Calculations on the (10-10) surface of hexagonal C3SnTi4 (space group P63/mmc, #194) with r2SCAN+rVV10 yield a work function Φ of 3.96 eV.
Calculations on shandite Ni3S2Sn2 with r2SCANh yield a computed energy band gap of 0.00 eV. Experiment gives Ni3S2Sn2 (R-3m) a band gap of 0 eV (metallic, no gap).
With r²SCAN, we obtain for hexagonal Sn4Ti7 (space group P63/mmc, #194) (remark: the magnetic order is undecided) a net spin moment of 0.05 Bohr magnetons per atom.
Calculations on hexagonal BaCu2Zn3 (space group P6/mmm, #191) with r2SCAN+rVV10 yield a cell volume per atom of 18.2 Å^3/atom.